Crystal	Space group	System	Theory	Remark	Result	observed
Ir2MnHf	Fm-3m	-	PBEsol	doubtful	density of states within about 0.4 eV of the Fermi level 0.414 states/eV per atom	-
ZnV4GeC2	P-6m2	B on the C site (B_C), 1 in 8	r²SCAN	-	density of states within about 0.4 eV of the Fermi level 0.633 states/eV per atom	-
body-centered cubic Na	-	-	AM05	-	density of states within about 0.4 eV of the Fermi level 0.461 states/eV per atom; shear modulus (Hill average) 2.87 GPa; Young's modulus (Hill average) 7.72 GPa; elastic constant C11 8.80 GPa; elastic constant C12 7.99 GPa; elastic constant C44 7.74 GPa	shear modulus = 2.1 GPa (Voigt-Reuss-Hill average of measured elastic constants), Young's modulus = 6.8 GPa (bcc), C11 = 7 GPa (bcc, single crystal, 298 K), C12 = 6.25 GPa (single crystal, 298 K), C44 = 4.3 GPa (bcc, single crystal)
Au11AgNb4	Amm2	middle pair	HSE06	-	density of states within about 0.4 eV of the Fermi level 0.456 states/eV per atom	-
Au2ScMg	Fm-3m	-	PBEsol	-	density of states within about 0.4 eV of the Fermi level 0.517 states/eV per atom	-
Pt4GeSi	P4/mmm	Sn substituting for Ge, 1 in 4	r²SCAN	-	density of states within about 0.4 eV of the Fermi level 0.263 states/eV per atom	-
MoTiZr2C4	R3m	-	PBEsol	-	density of states within about 0.4 eV of the Fermi level 0.290 states/eV per atom	-
Zr3Ti3V4Si6	Amm2	-	rev-vdW-DF2	-	density of states within about 0.4 eV of the Fermi level 0.694 states/eV per atom	-
Ba2ZrRhO6	Fm-3m	Hf substituting for Zr, 1 in 4	r²SCAN	-	density of states within about 0.4 eV of the Fermi level 0.362 states/eV per atom; spin polarisation near the Fermi level -60.01 %; net spin moment of the cell 3.999 μB; largest spin moment on one atom 0.590 μB	-
CaLa2CBi	P4/mmm	neutral Bi vacancy, 30-atom cell	PBEsol	-	density of states within about 0.4 eV of the Fermi level 0.685 states/eV per atom	-
La4Mg3	Cmmm	Cd on the Mg site (Cd_Mg), 1 in 12	r²SCAN	-	density of states within about 0.4 eV of the Fermi level 1.296 states/eV per atom	-
BiGa3	P4mm	Ge on the Ga site (Ge_Ga) (next to 4 Bi and 4 Ga), 1 in 24	mBEEF	-	density of states within about 0.4 eV of the Fermi level 0.427 states/eV per atom	-
SnGe3	Cmcm	neutral vacant Ge site (Va_Ge) (next to 2 Ge and 2 Sn), 32-atom cell	PBEsol	-	density of states within about 0.4 eV of the Fermi level 0.241 states/eV per atom	-
Sc3GaO	P63/mmc	Sn substituting for Ga, 1 in 6	HISS	-	density of states within about 0.4 eV of the Fermi level 0.613 states/eV per atom	-
Cu4CsS3	P4/mmm	neutral vacant Cs site (Va_Cs), 32-atom cell	PBEsol	-	density of states within about 0.4 eV of the Fermi level 0.550 states/eV per atom	-
ZrHf3O2	C2/m	-	r²SCAN	-	density of states within about 0.4 eV of the Fermi level 0.351 states/eV per atom; shear modulus (Hill average) 115.9 GPa; Young's modulus (Hill average) 285.8 GPa; energy of mixing from Zr2O and Hf2O in the Pnnm structure 1.347 meV/atom; Poisson's ratio (Hill average) 0.233; longitudinal speed of sound in a polycrystal 5.303 km/s	-
Pt2Se3Te	Pm	Br on the Te site (Br_Te), 1 in 4	r²SCAN+D3(BJ)	-	density of states within about 0.4 eV of the Fermi level 0.327 states/eV per atom	-
PtSc6Se5	C2/m	neutral vacant Se site (Va_Se) (site 3 of 3), 36-atom cell	HSE06	-	density of states within about 0.4 eV of the Fermi level 0.346 states/eV per atom	-
Ta2FeBa3O9	P-3m1	-	MS0	-	density of states within about 0.4 eV of the Fermi level 0.211 states/eV per atom; spin polarisation near the Fermi level -99.98 %; largest spin moment on one atom 3.765 μB	-
V2WTaS8	P-6m2	-	optPBE-vdW	-	density of states within about 0.4 eV of the Fermi level 0.394 states/eV per atom; spin polarisation near the Fermi level -24.54 %; largest spin moment on one atom 0.867 μB	-
Al3Ga8	C2/m	-	HSE06	-	density of states within about 0.4 eV of the Fermi level 0.326 states/eV per atom	-
WOBr2I2	C2/m	-	vdW-DF-cx	-	density of states within about 0.4 eV of the Fermi level 0.274 states/eV per atom; shear modulus (Hill average) 24.88 GPa; Young's modulus (Hill average) 61.56 GPa; Poisson's ratio (Hill average) 0.237	-
VMoS2Se2	Pm	neutral vacant Se site (Va_Se) (site 3 of 4), 24-atom cell	r²SCAN+D3(BJ)	-	density of states within about 0.4 eV of the Fermi level 0.198 states/eV per atom; spin polarisation near the Fermi level 8.38 %; net spin moment of the cell 1.868 μB; largest spin moment on one atom 0.696 μB	-
InBP2	R3m	Ga on the In site (Ga_In) (site 2 of 2), 1 in 8	r²SCAN	-	density of states within about 0.4 eV of the Fermi level 0.052 states/eV per atom	-